DFT results

Ga5PAs4 in I-4 by MACE-MPA-0 (machine-learned potential) -> volume 23.0 Å³/atom
K4SiGeSb4 in I222 by HSE06 hybrid DFT -> volume 37.0 Å³/atom
CsK2Br3 in P-3m1 by WC -> volume 38.9 Å³/atom
InPO4 in I41/amd by r2SCAN meta-GGA -> volume 11.0 Å³/atom; vs experiment: InPO4 (Cmcm): volume 11.75 Å³/atom (diffraction)
Y2CuAgSe4 in Cm by r2SCAN meta-GGA -> volume 24.7 Å³/atom
SrCu2Te2 in P-3m1 by DFT (PBEsol) -> volume 24.6 Å³/atom
CsK2As in Fm-3m by SCAN -> volume 34.7 Å³/atom
ZnSnP2 in P-4m2, -2% biaxial strain in the (001) plane by r2SCAN meta-GGA -> volume 22.1 Å³/atom
LiCuTe in F-43m by SG4 -> volume 19.3 Å³/atom
Sr2ZnAgP2 in P-6m2 by DFT (PBEsol) -> volume 22.3 Å³/atom
PbSi3CGe3 in Pmm2, under biaxial strain of +1.2% in the (100) plane by vdW-DF3-opt2 -> volume 20.9 Å³/atom
Zr2VB4 in Immm by r2SCAN meta-GGA -> volume 11.0 Å³/atom
IrPd in P-6m2 by TM -> volume 14.4 Å³/atom
Pb2Sn2S3Se in R3m by DFT (PBEsol) -> volume 25.2 Å³/atom
NiCuZnAl in P4mm by SCAN -> volume 11.9 Å³/atom
Mg2Zn3HgO6 in C2 by MACE-MPA-0 (machine-learned potential) -> volume 10.9 Å³/atom
chalcopyrite CuBSe2 in I-42d, +3% uniaxial strain along [110] by r2SCAN meta-GGA -> volume 17.1 Å³/atom
SrCaTi2O6 in Imm2 by r2SCAN+D3(BJ) -> volume 11.5 Å³/atom
PtNiGeSi in Pmm2, at a pressure of 7.5 GPa by SevenNet-0 (machine-learned potential) -> volume 13.5 Å³/atom
TiTe2 in Pbcn by r2SCAN meta-GGA -> volume 27.6 Å³/atom; vs experiment: TiTe2 (P-3m1): volume 26.76 Å³/atom (diffraction)
BaAg4Sb2 in R-3m by HSE06 hybrid DFT -> volume 25.0 Å³/atom
Rb2Ga2SiGe in P-6m2, +2% biaxial strain in the (0001) plane by HSE06 hybrid DFT -> volume 31.0 Å³/atom
LaAgZn2 in F-43m by HSE06 hybrid DFT -> volume 21.6 Å³/atom
HfZrTi2Si2 in Cm by vdW-DF-cx -> volume 17.0 Å³/atom
Ge2PtS2Te in P3m1 by DFT-LDA -> volume 18.8 Å³/atom
CsVOBrCl3 in P1 by OFR2 -> volume 27.1 Å³/atom
InB6P7 in Imm2 by r2SCAN meta-GGA -> volume 13.2 Å³/atom
Nb2Au3 in Immm by HSE06 hybrid DFT -> volume 17.3 Å³/atom
Pd2Si in I4/mmm by TPSS -> volume 15.3 Å³/atom; vs experiment: Pd2Si (P-62m): volume 13.94 Å³/atom (diffraction)
C2I4S2 in P21/c by r2SCAN+D3(BJ) -> volume 31.0 Å³/atom
Pd2AuZn3 in P4/mmm by r2SCAN meta-GGA -> volume 14.5 Å³/atom
CaIrO3-type MgGeO3, under biaxial strain of +0.5% in the (100) plane by CHGNet 0.3.0 (machine-learned potential) -> volume 9.6 Å³/atom; vs experiment: unstrained MgGeO3 (C2/c): volume 10.88 Å³/atom (293 K, diffraction)